Calculated properties

According to PBE+D3(BJ), palladium disulfide [Pbca] has a formation energy per atom of -0.37 eV per atom. Measurements on PdS2 (Pbca) find a formation enthalpy of -81 kJ/mol (298 K, thermochemical tables).
At the PET-MAD-S 1.6 (machine-learned potential) level, Pb3CGe2 [Cm] shows a formation energy per atom of 0.72 eV per atom.
At the r2SCAN+rVV10+SOC level, Ti3Ta3Al2C4 [P3m1] (remark: doubtful: it includes the strain energy of another functional's geometry) shows a formation energy per atom of -0.83 eV per atom.
According to SevenNet-l3i5 (machine-learned potential), NbZrO4 [P4/mmm] has a formation energy per atom of -2.74 eV per atom.
According to DFT-LDA, Pb2SeTe [P3m1] has a formation energy per atom of -0.24 eV per atom.
At the DFT (PBE) level, Ge2SSeTe2 [C2/m] shows a formation energy per atom of -0.03 eV per atom.
According to DFT (PBEsol), LaScAlBiO6 [Pm] has a formation energy per atom of -2.73 eV per atom.
At the r2SCAN meta-GGA level, HfMoO4 [P4/mmm] (remark: not the ground state; doubtful: it includes the strain energy of another functional's geometry) shows a formation energy per atom of -2.91 eV per atom.
According to MACE-MPA-0 (machine-learned potential), B-type gadolinia has a formation energy per atom of -3.60 eV per atom. Measurements on it find a formation enthalpy of -1819.6 kJ/mol (monoclinic, 298 K).
At the DFT (PBE) level, MnRu3 [R-3m] (remark: not the ground state; doubtful: it includes the strain energy of another functional's geometry) shows a formation energy per atom of 0.43 eV per atom.
According to DFT (PBE), TiWRu2 [P4/mmm] has a formation energy per atom of -0.27 eV per atom.
According to PET-OMat-S+D3(BJ) (machine-learned potential), PbSnCl6 [R3] has a formation energy per atom of -1.33 eV per atom.
According to r2SCAN meta-GGA, InBP2 [P3m1] has a formation energy per atom of 0.08 eV per atom.
At the PET-OMat-S (machine-learned potential) level, ScInN2 [Amm2] shows a formation energy per atom of -0.81 eV per atom.
At the MACE-MPA-0 (machine-learned potential) level, Hf2CoNi3Si4 [C222] shows a formation energy per atom of -0.77 eV per atom.
According to PBE+D3(BJ), Hf2SSeTe2 [P3m1] (P3m1 chemical order, 10% hetero-pairs) has a formation energy per atom of -1.15 eV per atom.
According to WC, ZnAl6SiN8 [Pm] has a formation energy per atom of -1.51 eV per atom.
According to DFT (PBE), Fe5B2Si [I4/mcm] has a formation energy per atom of -0.36 eV per atom.
According to optB88-vdW, Hf4Se5Te3 [Cm] (Cm order with 54% unlike pairs) (remark: doubtful: it includes the strain energy of another functional's geometry) has a formation energy per atom of -1.25 eV per atom.
At the PET-OMAD-S (machine-learned potential) level, Sc6InN7 [R-3m] shows a formation energy per atom of -1.77 eV per atom.
At the MACE-MPA-0 (machine-learned potential) level, 1T-platinum(IV) sulfide (remark: doubtful: it includes the strain energy of another functional's geometry) shows a formation energy per atom of -0.33 eV per atom. In experiments on it, the formation enthalpy is -110.1 kJ/mol, or -0.3804 eV/atom (298 K).
At the r2SCAN meta-GGA level, TaVO5 [Pm] (remark: doubtful: it includes the strain energy of another functional's geometry) shows a formation energy per atom of -2.70 eV per atom.
At the DFT (PBEsol) level, ScGaTe2H2 [Pmm2] shows a formation energy per atom of -0.37 eV per atom.
According to DFT (PBEsol), CoNiSi [F-43m] has a formation energy per atom of -0.05 eV per atom.
According to rev-vdW-DF2, MgGeF4 [Pmn21] has a formation energy per atom of -2.79 eV per atom.
According to r2SCAN meta-GGA, Pb2HfTiO6 [P4mm] (remark: doubtful: it includes the strain energy of another functional's geometry) has a formation energy per atom of -2.63 eV per atom.
According to PBEsol+D3(BJ), Al4SeS3 [P3m1] (remark: doubtful: it includes the strain energy of another functional's geometry) has a formation energy per atom of -0.83 eV per atom.
At the DFT (PBE) level, ScBiFe2O6 [R3] shows a formation energy per atom of -1.78 eV per atom.
At the PW91 level, Hf2TiMoSi4 [Pmmm] (remark: doubtful: it includes the strain energy of another functional's geometry) shows a formation energy per atom of -0.33 eV per atom.
At the PW91 level, Ge2HfTiO6 [Amm2] shows a formation energy per atom of -2.31 eV per atom.
According to DFT-LDA, a freestanding sheet of WTeSe (remark: doubtful: it includes the strain energy of another functional's geometry) has a formation energy per atom of -0.27 eV per atom.
At the DFT (PBE) level, Ho4NiCd [F-43m] shows a formation energy per atom of -0.32 eV per atom.